DFT results

intermetallic NbRuRhGa (space group F4̄3m)
functional: DFT (PBEsol)
ΔE_f: -0.47 eV atom⁻¹

radium strontium selenide (RaSrSe₂) (space group R3̄m)
functional: SOGGA
Debye temperature from elastic wave velocities: 206.7 K

intermetallic Ta₆AgPd₃ (space group Amm2), on the lattice of Ta6AgAu3
functional: HSE06 hybrid DFT
density of states within about 0.2 eV of the Fermi energy: 0.484 states/eV per atom

tin carbide (SnC) (space group P4₂/mnm), -0.5% uniaxial strain along [001]
functional: DFT (PBEsol)
atomic volume: 16.7 A^3/atom

cesium mercury titanium sulfide (Cs₂Hg₃Ti₂S₈) (space group P1̄)
functional: MACE-MPA-0 (machine-learned potential)
remark: without LO-TO splitting
top zone-centre optical mode: 411 cm-1

rock-salt LaS (space group Fm-3m)
functional: r2SCAN+SOC
atomic volume: 25.5 A^3/atom
observed: volume 25.08 Å³/atom (diffraction)

rubidium scandium zinc bromide (RbScZnBr₆) (space group P312)
functional: r2SCAN meta-GGA
ΔE_f: -1.77 eV atom⁻¹

intermetallic NbPt₂ (space group Immm), -0.8% biaxial strain in the (001) plane
functional: WC
theoretical band gap: 0.00 eV

GaOF (space group R3m), at 6 GPa
functional: PET-OMAD-S+D3(BJ) (machine-learned potential)
minimum optical phonon frequency ω_min at the Γ point (imaginary modes negative): 216.0 cm-1

In₂Ga₃P₃S₃ (space group Pmm2)
functional: MACE-MPA-0 (machine-learned potential)
remark: without LO-TO splitting
top zone-centre optical mode: 363 cm-1

barium magnesium sulfide (BaMgS₂) (space group Pnma)
functional: DFT (PBEsol)
Debye temperature from elastic wave velocities: 258.7 K

ZnSnSeO₆ (space group P312)
functional: DFT (PBEsol)
electron effective mass m*: 0.21 m_0

Al₂PSb (space group R3m)
functional: HSE06 hybrid DFT
theoretical band gap: 1.11 eV

magnesium cadmium telluride (MgCd₃Te₄) (space group P4̄m2), on the lattice of MgZn3Te4
functional: PBEsol+U
theoretical lowest direct band-gap energy E_dir: 1.512 eV

barium ruthenium iridium germanide (BaRuIrGe₂) (space group F222)
functional: HISS
theoretical band gap: 0.00 eV

W8AlC3 (space group P422)
functional: HSE06 hybrid DFT
remark: doubtful: the cell and its end members may not have kept one structure
ΔH_mix relative to W₂Al (I4/mcm) and W₂C (I4/mcm): 80.71 meV atom⁻¹

CdHf3N4 (space group Pm-3m)
functional: DFT (PBEsol)
ΔE_f: -1.29 eV atom⁻¹

BePbSb2 (space group I-42d)
functional: HSEsol
density of states within about 0.4 eV of the Fermi energy: 0.074 states/eV per atom

tetragonal BaWO₄, at 6 GPa
functional: r2SCAN+SOC
theoretical band gap: 5.18 eV

NaCl-type ScS
functional: r2SCAN meta-GGA
density of states within about 0.2 eV of the Fermi energy: 0.515 states/eV per atom
average v_F: 7.509 10⁵ m/s

SrMn₂NAs (space group Cmcm)
functional: HSE06 hybrid DFT
remark: doubtful: it relaxed to a cell whose proportions differ from the given one's by over 8%
atomic volume: 18.0 A^3/atom

ZrPt₂S₃Se₃ (space group P3m1)
functional: vdW-DF
theoretical band gap: 0.29 eV

hafnium indium nitride (Hf₂InN) (space group R3m)
functional: PET-OMat-S (machine-learned potential)
ΔE_f: -1.04 eV atom⁻¹

intermetallic Zr₂TiNb₆ (space group Fmmm)
functional: r2SCAN meta-GGA
atomic volume: 19.0 A^3/atom